Calculated properties

| Formula | Space group | Case | Method | Remark | Result | measured |
|---|---|---|---|---|---|---|
| MoO3 | I23 | - | r2SCAN | - | volume 13 Å³ per atom | MoO3 (Pnma): volume = 12.69 Å³/atom (diffraction) |
| dolomite C₂CaMgO₆ | - | - | r²SCAN+U | - | bulk modulus 99 GPa | bulk modulus = 94 GPa (single crystal, single-crystal X-ray compression) |
| RuSiSr₂ | R3m | - | r²SCAN+rVV10 | - | shear modulus 11 GPa; Young's modulus 30 GPa | - |
| Al₂Ni₃ | P1̄ | - | r2SCAN | - | net moment 0.0 μB per atom | - |
| Cu₃HfNaO₆Sn | C2 | - | r2SCAN | - | volume 13 Å³ per atom | - |
| SiAs2Se4 | P42/m | (201) surface | r²SCAN+rVV10 | - | surface energy 0.4 J/m² | - |
| F₃NY₂ | I4̄2d | - | r²SCAN+rVV10 | - | volume 14 Å³ per atom | - |
| As₄CdIn₄Te | P3̄m1 | (0001) face | r²SCAN+rVV10 | - | surface energy 0.2 J/m² | - |
| brannerite-type MnO₆V₂ | - | - | r²SCAN+U | - | theoretical least direct gap 1.44 eV | smallest direct gap = 1.44 eV (powder, diffuse reflectance) |
| Zr36Au17C17PS | Cm | - | r2SCAN | - | net moment 0.0 μB per atom | - |
| CrMo7S14 | R3 | - | r²SCAN+rVV10 | - | shear modulus 40 GPa; Young's modulus 98 GPa | - |
| ReZn5Al | Immm | - | r2SCAN | - | net moment 0.0 μB per atom | - |
| BaBi₄KPtRh₃ | P1 | - | r²SCAN+rVV10 | - | density 10.20 g/cm³; cohesive energy 4.07 eV/atom; states at Fermi level 0.543 per eV per atom | - |
| AcMo₂N₉W₄ | Amm2 | - | r2SCAN | - | theoretical band gap 0.0 eV | - |
| Hf6Hg4C5 | P-3m1 | (0001) surface | r2SCAN | on (0001), next to Hg | barrier to splitting gaseous H2 in r2SCAN 1.54 eV; transition-state energy for splitting H2 in r2SCAN 1.54 eV; energy of H2's fragments side by side in r2SCAN 1.09 eV | - |
| AgS₂Sm | Pnma | - | HSE06 | without spin-orbit coupling | complexity factor of the holes in HSE06 1.1; hole mass in HSE06, in the lightest direction 0.55 mₑ; hole mass in HSE06, in the heaviest direction 1.88 mₑ; least vertical distance from the holes' band to the next, near its edge, in HSE06 0.07 eV; assured complexity factor of the holes in HSE06 1.1; assured density-of-states mass of the holes in HSE06 0.89 mₑ | - |
| GdFeO3-type O₃TiY | - | - | r²SCAN+U | - | density 5.28 g/cm³; energy above competing phases -42 meV/atom | - |
| cubic perovskite GeO₃Sr | - | - | r2SCAN | - | theoretical least direct gap 1.71 eV; theoretical band gap with spin-orbit coupling 0.95 eV | smallest direct gap = 3.5 eV (cubic perovskite), band gap = 2.7 eV (cubic perovskite) |
| ordered Mg₀.₇₅Cd₀.₂₅S | Pm3̄m | - | r²SCAN+rVV10 | - | binding energy of a hydrogen-like donor 11.8 meV; orbital radius of a hydrogen-like donor 35.0 Å; static permittivity that screens a point charge 17.3 | - |
| CdAl | P63/mmc | - | r²SCAN+rVV10 | - | density 6.13 g/cm³; cohesive energy 2.47 eV/atom; states at Fermi level 0.298 per eV per atom | - |
| Ni₄O₁₆VW₃ | P2 | - | r2SCAN | - | net moment 0.0 μB per atom | - |
| Ca5Mg4V6O24 | I4122 | - | HSE06 | - | net moment 0.0 μB per atom | - |
| Hf₂NNaS₂ | P3̄m1 | (011̄1) face | r2SCAN | - | surface energy 0.9 J/m² | - |
| Be₂MgTe₃ | Cc | - | HSEsol | - | theoretical band gap 2.6 eV | - |
| FGaO₂Rb₂ | Pna2₁ | - | r2SCAN | - | volume 20 Å³ per atom | - |
| GeO₂ | Ia3̄ | - | r2SCAN | - | shear modulus 38 GPa; Young's modulus 80 GPa | GeO2 (amorphous): shear modulus = 18 GPa; GeO2 (amorphous, vitreous): Young's modulus = 43.3 GPa (298 K) |
| O₄TaTi | P2₁ | - | SCAN | the magnetic order is undecided | largest atomic moment 0.59 μB; magnetisation 0.19 T; lead of parallel spins over the best other order 2 meV per magnetic atom | - |
| PbTa₁₃W₆ | Cmcm | - | r²SCAN+rVV10 | - | volume 18 Å³ per atom | - |
| CuAu-ordered AlCuS₂ | - | - | r2SCAN | - | density 3.50 g/cm³; energy above competing phases 13 meV/atom; cohesive energy 4.31 eV/atom | AlCuS2 (chalcopyrite, I-42d): density = 3.47 g/cm³ |
| BaO | P-6m2 | - | r²SCAN+rVV10 | - | net moment 0.0 μB per atom | - |
| ReSi₁₀W₄ | I4/m | - | r2SCAN | - | density 9.99 g/cm³; energy above competing phases 28 meV/atom; cohesive energy 6.04 eV/atom; states at Fermi level 0.24 per eV per atom | - |
| Al₂OsRu₂Ti | P3̄m1 | - | SCAN | - | net moment 0.0 μB per atom | - |